First-principles data

| crystal | space group | case | lab value | method | remark | result |
|---|---|---|---|---|---|---|
| Ru2O5 | C2/c, monoclinic | C incorporated on the O sublattice (site 3 of 3), 1/20 substitution | - | r2SCAN meta-GGA | - | substitutional energy 4.42 eV |
| Mg2CdZnS4 | P3m1 | neutral Mg interstitial, 48-atom cell | - | HSE06 hybrid DFT | - | computed largest spacing between adjacent energy levels near the Fermi level 1.916 eV; computed energy separation between the highest filled and lowest empty states 1.916 eV |
| Ga4N2PAs | Cm, monoclinic | neutral native As interstitial, cell size N_atoms = 32 | - | DFT (PBEsol) | doubtful: the cell isn't fully relaxed | DOS near EF (about ±0.4 eV) 0.167 states/eV per atom |
| InGa4Sb5 | Imm2 | - | - | MGGAC | - | strong-absorption onset (α = 10 μm⁻¹) 2.210 eV; reflectance R at λ = 589 nm 37.81 %; optical constant n at 193 nm 0.956; imaginary part of the refractive index at 193 nm 2.392 |
| La6YS8 | I4/mmm, tetragonal | - | - | BEEF-vdW | - | DOS near EF (about ±0.4 eV) 0.552 states/eV per atom |
| Ga4SiO8(001) | C2/m, monoclinic | 15.1 Å thick | - | r2SCAN meta-GGA | - | E_surf 1.61 J/m^2 |
| ScGe2 | C2/c | - | - | r2SCAN meta-GGA | - | a-axis lattice constant 5.411 Å; b lattice parameter 5.411 Å; cell parameter along the c axis 15.31 Å |
| Sn2Ge8Se3S3Te4 | Amm2, orthorhombic | - | - | MS2 | - | computed band gap 0.27 eV |
| K2MnSe2 | Ibam | Cu substituting for Mn, 1 in 6 | - | DFT (PBEsol) | not the ground state | total spin moment ms of the cell 24 Bohr magnetons; maximum local spin moment 4.182 Bohr magnetons |
| ordered Hf0.25Zr0.75N(110) | P4/mmm, tetragonal | 9.1 Å thick | - | HSE06 hybrid DFT | doubtful: it includes the strain energy of another functional's geometry | E_surf 1.59 J/m^2 |
| Nb5TiC6(010) | C2/m, monoclinic | 9.4 Å thick | - | BEEF-vdW | - | WF 4.03 eV |
| K2NaH3Cl6 | C2/m, monoclinic | - | - | PET-OMAD-S (machine-learned potential) | - | transverse wave speed cT in a polycrystalline solid 1.400 km s⁻¹; Debye temperature from elastic constants 155.9 K |
| TaPt9Cu2 | P4/mmm, tetragonal | Nb incorporated on the Ta sublattice, 1/4 substitution | - | r2SCAN meta-GGA | - | substitutional energy 0.22 eV |
| FeCo3Pd3 | Imm2, orthorhombic | - | - | DFT (PBEsol) | - | polycrystalline longitudinal sound velocity 5.571 km s⁻¹; transverse wave speed cT in a polycrystalline solid 2.861 km s⁻¹; Debye temperature from elastic constants 410.8 K |
| 2H-tungsten diselenide | - | - | WSe2 (monolayer, P63/mmc): hole mass = 0.45 m_e (monolayer, temperature dependence of Shubnikov-de Haas oscillation amplitude) | rev-vdW-DF2 | - | orientationally averaged effective hole mass (harmonic average) 0.895 m0 |
| ordered Sb2Te0.5Se2.5 | Cm, monoclinic | - | - | rev-vdW-DF2 | - | K0 36 GPa |